[SevenNet-l3i5 (machine-learned potential)] Ba2PtO4 (Cmmm) (remark: without LO-TO splitting): top zone-centre optical mode = 474 cm⁻¹
[MS2] TaZrVN3 (P3), on the lattice of TaNbVN3: average DOS within approximately ±0.4 eV of the Fermi level = 0.324 states/eV per atom
[PBEsol+DMFT] Pb2TiNbO6 (P4/mmm), +2% biaxial strain in the (001) plane, other dimensions held: largest local d moment surviving at long times in the paramagnet = 0.170 Bohr magnetons, largest instantaneous d-shell magnetic moment = 1.451 Bohr magnetons, quasiparticle mass enhancement 1/Z = 1.258
[HSE06+BSE] Ba2ZrGeO6 (Fm-3m): lowest direct exciton binding energy = 0.633 eV, refractive index at 589 nm including excitonic effects = 2.136
[mBEEF] BaRh3B2 (P6/mmm), -2% biaxial strain in the (0001) plane: calculated band gap = 0.0 eV
[PET-MAD-S 1.6 (machine-learned potential)] YRhTe (F-43m), -0.8% biaxial strain in the (111) plane: strain energy Es = 1.228 meV/atom, mean in-plane stress σ∥ (positive = tensile) = -1.182 GPa
[r2SCAN] CoSnCl5F (P1): mean atomic volume = 21 Å^3/atom
[rVV10] Ge3S5Se (Cm), +2% biaxial strain in the (001) plane (remark: without LO-TO splitting): top zone-centre optical mode = 348 cm⁻¹
[GW (G0W0 from PBEsol)] cadmoselite (CdSe), +1% uniaxial strain along [1-100]: calculated minimum direct band gap = 1.193 eV [experimental value: unstrained CdSe (P63mc): band gap 1.8 eV (295 K)]
[optB88-vdW] Te (P3_121): mean atomic volume = 35 Å^3/atom [experimental value: volume 33.94 Å³/atom (diffraction)]
[optB88-vdW] NbPtAl2 (P4/mmm): average DOS within approximately ±0.2 eV of the Fermi level = 0.440 states/eV per atom, average Fermi velocity = 4.499 10⁵ m/s
[PBEsol] HfSeH2 (Pmn21), -2% uniaxial strain along [100]: lowest zone-centre optic mode frequency (negative when imaginary) = 109.3 cm⁻¹
[PBEsol] In5Al2As7 (R3m): bulk modulus B0 = 59 GPa
[r2SCAN] YGaO3 (R-3c): mean atomic volume = 11 Å^3/atom
[HSE06] Ti3VO6 (R3) (remark: doubtful): highest spin moment of any atom = 2.384 Bohr magnetons
[r2SCAN+D4] SbTeI (P3m1): calculated band gap = 1.0 eV [experimental value: SbTeI (phase not stated): optical gap 1.25 eV (along c, light polarised E parallel to c)]
[PET-MAD-S 1.6 (machine-learned potential)] Cd2Zn3S4Se (I-4m2): bulk modulus B0 = 66 GPa
[LDA+SOC] SrMgMnPt2 (I-4m2) (remark: not the ground state): average DOS within approximately ±0.2 eV of the Fermi level = 0.426 states/eV per atom, highest spin moment of any atom = 3.677 Bohr magnetons, largest absolute orbital contribution to an atom's magnetic moment = 0.033 Bohr magnetons
[PBEsol] GeZr3O8 (I-42m) (remark: doubtful): c-axis component of the lattice thermal conductivity tensor at 300 K = 4.018 W/(m K)
[WC] InRhPdZn (F-43m) (remark: without LO-TO splitting): top zone-centre optical mode = 196 cm⁻¹
[r2SCAN] LiTlGeF6 (P312): εs = 8
[HSE06] CsRbPdCl4 (Pmmm): lowest zone-centre optic mode frequency (negative when imaginary) = 51.01 cm⁻¹
[PBEsol] Na2LiAs (P6_3/mmc): elastic modulus C13 = 10.41 GPa, elastic modulus C33 = 53.20 GPa, elastic modulus C44 = 17.33 GPa, Poisson's ratio νH in the Hill approximation = 0.199, longitudinal sound speed in the polycrystalline material = 4.705 km/s, speed of sound (shear waves, polycrystal) = 2.885 km/s
[TM] Ta2Si3C4Ge (I-4m2): formation enthalpy = 0.2 eV per atom
[GLLB-SC] BaSrPCl (R3m): calculated minimum direct band gap = 3.264 eV
[HSE06] LaCu2InO4 (P-3m1): lowest zone-centre optic mode frequency (negative when imaginary) = 33.00 cm⁻¹
[LDA] Zn2SSe (P3m1), +2.25% uniaxial strain along [0001]: strain energy Es = 3.748 meV/atom, tension-positive uniaxial stress = 2.888 GPa
[r2SCAN] Sr2IrAgC (P4/mmm): average DOS within approximately ±0.2 eV of the Fermi level = 0.335 states/eV per atom, free-carrier plasma energy averaged over all directions = 4.248 eV, basal-plane Drude plasma energy ħω_p = 2.104 eV, Drude plasma frequency for light polarized along c = 6.729 eV, ρ0λ averaged over transport directions = 20.03 10⁻¹⁶ Ω m², ab-plane ρ × λ = 71.03 10⁻¹⁶ Ω m²
[PBEsol] K2SICl3Br2 (Fmm2) (remark: doubtful): hole effective mass (harmonic mean over directions) = 0.945 mₑ
[PBEsol] ZrO2 (Pca2_1), -1% biaxial strain in the (010) plane: strain energy Es = 2.717 meV/atom, mean in-plane stress σ∥ (positive = tensile) = -3.916 GPa
[HSE06+D3(BJ)] H2Cd2O3 (P-3m1): calculated band gap = 2.3 eV
[PBEsol] CsRbCa2Sb2 (P4mm): shear modulus (VRH average) = 9.32 GPa, modulus of elasticity (Hill average) = 23.99 GPa, elastic modulus C11 = 38.04 GPa, elastic modulus C12 = 5.60 GPa, elastic modulus C13 = 13.15 GPa